First-principles data

## BaGaSi (P-6m2)
r2SCAN+rVV10 results
volume per atom: 26.4 Å³ per atom

## CuZn₂InO₄ (P-3m1)
r2SCAN results
crystallographic density Dx: 6.11 g/cm^3
energy above the convex hull of competing phases: -1 meV/atom
cohesion energy: 4.07 eV/atom

## Zr₃BeC₃ (R3m), wavelength: 633, thickness: 10
PBE results
chroma C*: 5
flat-surface solar absorptance: 50 %
luminous transmittance T_lum at a film thickness of 10 nm: 33 %
energy width of the hyperbolic regime: 0.00 eV

## TlCa₂Nb₃O₁₀ (P2₁/c)
r2SCAN results
remark: or more
effective electron mass mn* in the direction of largest mass: 50 m_e

## TaOI₂ (C2/m)
HSE06 results
calculated minimum vertical gap between the valence and conduction bands: 1.87 eV

## K₂NaBP₂ (Immm)
r2SCAN results
volume per atom: 27.6 Å³ per atom
measured: K2NaBP2 (C2/m): volume 27.16 Å³/atom (diffraction)

## K₃SbS₄ (R3m)
r2SCAN results
volume per atom: 29.1 Å³ per atom
measured: K3SbS4 (Cmc21): volume 29.12 Å³/atom (diffraction)

## CsCl-type TiFe
phonons alone in r2SCAN, at 300 K results
electron λ_mfp(300 K): 37.9 nm

## AlIBr₂ (Cm)
r2SCAN with spin-orbit coupling results
valence-band-edge spin splitting calculated with r²SCAN: 2 meV
r2SCAN Rashba coefficient αR at the valence band maximum: 0.06 eV Å
proportion of spin along one axis at the top of the valence band (r2SCAN meta-GGA): 100 %
overall single-axis fraction of the VBM spin texture (r2SCAN): 64 %
CBM spin splitting (r2SCAN): 4 meV

## InGaO₃ (R3c)
r2SCAN results
crystallographic density Dx: 7.03 g/cm^3
energy above the convex hull of competing phases: 45 meV/atom
cohesion energy: 4.68 eV/atom

## La2PI (R-3m)
r2SCAN+rVV10 results
volume per atom: 31.0 Å³ per atom

## Zr2N2Po (P63/mmc)
r2SCAN+rVV10, from the optical spectrum results
plasma frequency of the conduction electrons: 3.02 eV

## Ba2CaBr6 (P-62m)
r2SCAN+rVV10 results
crystallographic density Dx: 4.77 g/cm^3
energy above the convex hull of competing phases: 18 meV/atom
cohesion energy: 4.18 eV/atom

## half-Heusler ScNiSb (F-43m)
HSE06 results
calculated band gap Eg: 0.39 eV
measured: band gap 0.38 eV (Arrhenius fit of resistivity)

## Li₈CeO₆ (R-3)
r2SCAN results
formation energy from the elements: -2.31 eV/atom

## Na2SrSbH (Pmma)
HSE06 results
calculated minimum vertical gap between the valence and conduction bands: 1.72 eV
calculated SOC-corrected band gap: 0.85 eV